With DSH, we obtain for Tl2NbO3F (I4mm) a computed lowest direct band-gap energy E_dir of 4.413 eV.

With HSE06, we obtain for ordered In0.25Al0.75P0.75As0.25 (P3m1, No. 156) a computed lowest direct band-gap energy E_dir of 2.383 eV.

Calculations on Na2GeMoN4 (I-4, No. 82) with DD-RSH-CAM yield a computed lowest direct band-gap energy E_dir of 3.897 eV.

With HSE06, we obtain for Cu2MgGeS2Se2 (C2) a computed lowest direct band-gap energy E_dir of 1.712 eV.

Calculations on Kr (P63/mmc) (+1% uniaxial strain along [1-100]) with LDA yield a computed lowest direct band-gap energy E_dir of 6.832 eV. Experimentally, unstrained Kr (Fm-3m) has a band gap of 11.6 eV (exciton series limit in absorption and reflection).

Calculations on ordered Ga0.4Sc0.6N (C2/m, No. 12) with HSE06 yield a computed lowest direct band-gap energy E_dir of 2.648 eV.

With GLLB-SC, we obtain for Ga2S2Te (I41md, No. 109) (-2% (110) biaxial strain) a computed lowest direct band-gap energy E_dir of 3.453 eV.

Calculations on NaLiZnSe2 (P3m1) with r²SCAN+D3(BJ) yield a computed lowest direct band-gap energy E_dir of 1.705 eV.

Calculations on AlGa2N3 (aluminum gallium nitride) (Cmc21, No. 36) with HSE06@PBE yield a computed lowest direct band-gap energy E_dir of 4.013 eV. Measurements on AlGa2N3 (alloy, P63mc) find a band gap of 4.09 eV (film, photoluminescence peak).

Calculations on C4H6O2Se2 (P-1, No. 2) (at the lattice parameters of C4H6O2S2) with r²SCAN+D4 yield a computed lowest direct band-gap energy E_dir of 1.986 eV.

With r²SCAN0+SOC, we obtain for ordered In0.5Al0.5As (P3m1, No. 156) (at the lattice parameters of GaAlAs2) a computed lowest direct band-gap energy E_dir of 2.341 eV.

Calculations on Cs3ClBr2 (P-3m1) with evGW0@r²SCAN yield a computed lowest direct band-gap energy E_dir of 7.500 eV.